{"compound": "NiSiV", "space_group": "No. 189", "method": "PBE", "remark": "not the ground state", "formation energy [eV/atom]": -0.55}
{"compound": "PtSi4Ti", "space_group": "No. 38", "method": "r2SCAN", "formation energy [eV/atom]": -0.14}
{"compound": "AlInN3Sc", "space_group": "No. 15", "method": "PET-OMAD-S (machine-learned potential)", "formation energy [eV/atom]": -0.97}
{"compound": "Cr3Si (trichromium silicide)", "space_group": "No. 225", "method": "SevenNet-l3i5 (machine-learned potential)", "formation energy [eV/atom]": -0.27, "measured": "Cr3Si (Pm-3n): formation enthalpy = -0.325 eV/atom (298 K)"}
{"compound": "Fe2CoNiB2", "space_group": "Cm", "method": "WC", "remark": "doubtful: it includes the strain energy of another functional's geometry", "formation energy [eV/atom]": -0.34}
{"compound": "SnZr2CGe2", "space_group": "I-4m2", "method": "RPBE", "formation energy [eV/atom]": -0.01}
{"compound": "CuH2KO2", "space_group": "No. 5", "method": "PBEsol+D3(BJ)", "formation energy [eV/atom]": -1.00}
{"compound": "ordered PbZr0.5Hf0.5O3", "space_group": "No. 99", "method": "PBEsol", "formation energy [eV/atom]": -2.61}
{"compound": "CuNiRh2", "space_group": "No. 8", "method": "PBE", "remark": "doubtful: it includes the strain energy of another functional's geometry", "formation energy [eV/atom]": 0.12}
{"compound": "N3Nb2V4", "space_group": "No. 12", "method": "MACE-MPA-0 (machine-learned potential)", "formation energy [eV/atom]": -0.87}
{"compound": "AlCoLa2O6", "space_group": "No. 123", "method": "r2SCAN", "remark": "doubtful: it includes the strain energy of another functional's geometry", "formation energy [eV/atom]": -2.99}
{"compound": "TaNb3VN5", "space_group": "R3m", "method": "TPSS", "remark": "doubtful: it includes the strain energy of another functional's geometry", "formation energy [eV/atom]": -1.01}
{"compound": "GaIn2LuO6", "space_group": "No. 146", "method": "PBEsol", "remark": "doubtful: it includes the strain energy of another functional's geometry", "formation energy [eV/atom]": -2.22}
{"compound": "BGaP2", "space_group": "No. 187", "method": "r2SCAN+SOC", "remark": "doubtful: it includes the strain energy of another functional's geometry", "formation energy [eV/atom]": 0.38}
{"compound": "CuO2Sn", "space_group": "No. 129", "method": "vdW-DF-cx", "formation energy [eV/atom]": -0.91}
{"compound": "InMn3PTi3", "space_group": "No. 38", "method": "PBEsol", "formation energy [eV/atom]": -0.28}
{"compound": "Fe2LaO6Sr", "space_group": "No. 123", "method": "optB88-vdW", "remark": "doubtful: it includes the strain energy of another functional's geometry", "formation energy [eV/atom]": -2.64}
{"compound": "AgIn2Sr", "space_group": "No. 123", "method": "PET-OMat-S (machine-learned potential)", "formation energy [eV/atom]": -0.25}
{"compound": "MoSn2", "space_group": "P6222", "method": "PET-MAD-S 1.6 (machine-learned potential)", "formation energy [eV/atom]": 0.22}
{"compound": "InLiO6Sn2", "space_group": "No. 146", "method": "SevenNet-0 (machine-learned potential)", "formation energy [eV/atom]": -1.72}
{"compound": "HfO6PbSr2", "space_group": "No. 25", "method": "PBEsol", "formation energy [eV/atom]": -2.59}
{"compound": "Co4N", "space_group": "Pm-3m", "system": "spins ferromagnetic", "method": "PBE", "remark": "doubtful: it includes the strain energy of another functional's geometry", "formation energy [eV/atom]": 0.13}
{"compound": "TiCrSe2", "space_group": "P-3m1", "method": "PBE", "formation energy [eV/atom]": -0.73}
{"compound": "ordered IrSi0.25Ge0.75", "space_group": "No. 107", "method": "r2SCAN", "remark": "doubtful: it includes the strain energy of another functional's geometry", "formation energy [eV/atom]": -0.14}
{"compound": "ordered Si0.5Sn0.5", "space_group": "No. 160", "method": "r2SCAN", "formation energy [eV/atom]": 0.20}
{"compound": "Ga3AlN2As2", "space_group": "Cmm2", "method": "MACE-MPA-0 (machine-learned potential)", "remark": "doubtful: it relaxed to a cell whose proportions differ from the given one's by over 8%", "formation energy [eV/atom]": -0.29}
{"compound": "InS", "space_group": "P63/mmc", "method": "MS2", "remark": "doubtful: it includes the strain energy of another functional's geometry", "formation energy [eV/atom]": -0.38, "measured": "InS (Pnnm): formation enthalpy = -33 kcal/mol (298 K)"}
{"compound": "HfO4W", "space_group": "No. 123", "method": "PBE", "formation energy [eV/atom]": -2.36}
{"compound": "CaMnO3 (calcium manganate)", "space_group": "No. 62", "method": "PW91", "remark": "not the ground state; doubtful: it includes the strain energy of another functional's geometry", "formation energy [eV/atom]": -2.51, "measured": "formation enthalpy = -1238 kJ/mol (powder)"}
{"compound": "ordered Sn0.1Si0.4Ge0.5", "space_group": "No. 119", "method": "r2SCAN", "formation energy [eV/atom]": 0.06}
{"compound": "TiSiO4", "space_group": "P63mc", "method": "SevenNet-l3i5 (machine-learned potential)", "formation energy [eV/atom]": -2.91}
{"compound": "Cd3PbSe4", "space_group": "No. 38", "method": "PBEsol+D3(BJ)", "remark": "doubtful: it includes the strain energy of another functional's geometry", "formation energy [eV/atom]": -0.35}